CsZr₂Nb₁₄V₉Cr₁₂Si₆Te₂ (P6̄m2) / r2SCAN / volume per atom 16.4 Å^3/atom
nickel zinc nitride (Ni₃₄Zn₁₂N₁₁) (Cmmm) / r2SCAN / volume per atom 10.4 Å^3/atom
intermetallic Zr₅PdSn₃ (P6₃/mcm) / r2SCAN / volume per atom 21.5 Å^3/atom
corundum-type Mg₄Ta₂O₉ (P3̄c1) / r2SCAN / volume per atom 10.8 Å^3/atom [experiment: volume 10.82 Å³/atom (diffraction)]
Be2GeSiAs4 (P21) / r2SCAN+rVV10 / volume per atom 19.2 Å^3/atom
BiSc₄Ti₃NbO₁₆ (P1̄) / r2SCAN / volume per atom 12.7 Å^3/atom
(AsF₅)₁₅(COF₄) (Cm) / rev-vdW-DF2 / volume per atom 15.2 Å^3/atom
Nd₆O₇Se₂ (P2/m) / r2SCAN / volume per atom 18.8 Å^3/atom
rhombohedral perovskite mercury titanate (R3̄c) / r2SCAN / volume per atom 11.4 Å^3/atom
(H₃O)₃Cd₃(HCl)₃I₆ClF₂ (Cm) / r2SCAN / volume per atom 20.8 Å^3/atom
tungsten aluminum germanide (W₆AlGe) (Pmma) / r2SCAN / volume per atom 15.5 Å^3/atom
potassium bismuth protactinium oxide (K₂BiPaO₆) (Pm3̄m) / r2SCAN / volume per atom 15.6 Å^3/atom
cobalt thiocyanate (C2/m) / r2SCAN+rVV10 / volume per atom 15.0 Å^3/atom [experiment: volume 16.72 Å³/atom (300 K, diffraction)]
brownmillerite tetracalcium aluminoferrite / r2SCAN+U / volume per atom 11.6 Å^3/atom
LiCuZnSiS4 (P-421m) / HSE06 / volume per atom 19.6 Å^3/atom
Y2NiRhBi2 (P-4m2) / r2SCAN / volume per atom 23.4 Å^3/atom
2H beta-gallium selenide / vdW-DF-cx / volume per atom 24.6 Å^3/atom [experiment: volume 24.24 Å³/atom (diffraction)]
yttrium hafnium nitride (Y₃Hf₅N₉) (Cm) / r2SCAN / volume per atom 13.4 Å^3/atom
intermetallic KYPt₂ (P4/mmm) / r2SCAN / volume per atom 23.7 Å^3/atom
Ag8Cd3InCmSn3Te12S4 (Pm) / r2SCAN+rVV10 / volume per atom 30.3 Å^3/atom
Ruddlesden-Popper Ba₂ZrO₄ (I4/mmm) / r2SCAN / volume per atom 16.9 Å^3/atom [experiment: volume 17.16 Å³/atom (diffraction)]
AgCu2VO4 (C2/c) / r2SCAN / volume per atom 12.7 Å^3/atom
gadolinium uranium oxide (Gd₂UO₆) (P3̄m1) / HSE06 / volume per atom 13.1 Å^3/atom
Pd5Pt3As16 (R-3) / r2SCAN / volume per atom 18.2 Å^3/atom
zinc nickel ruthenium oxide (Zn₅Ni₂₄RuO₃₀) (C2/m) / r2SCAN+U / volume per atom 9.3 Å^3/atom
RuAsP (Pmn21) / r2SCAN / volume per atom 15.7 Å^3/atom
intermetallic Sc₅In₇Pb₈ (I4/m) / r2SCAN / volume per atom 25.3 Å^3/atom
TlSr2OsMo2O12 (C2/c) / r2SCAN / volume per atom 15.5 Å^3/atom
C40 niobium disilicide (P6₄22) / r2SCAN / volume per atom 14.6 Å^3/atom [experiment: volume 14.60 Å³/atom (diffraction)]
NaBa₂La₅Zn₁₈Si₆ (P4/mmm) / r2SCAN+rVV10 / volume per atom 21.0 Å^3/atom
Cs3BaSrBiO6 (C2) / r2SCAN / volume per atom 20.7 Å^3/atom
NH4Rb4Mn2Cl9 (I-4m2) / r2SCAN+rVV10 / volume per atom 23.7 Å^3/atom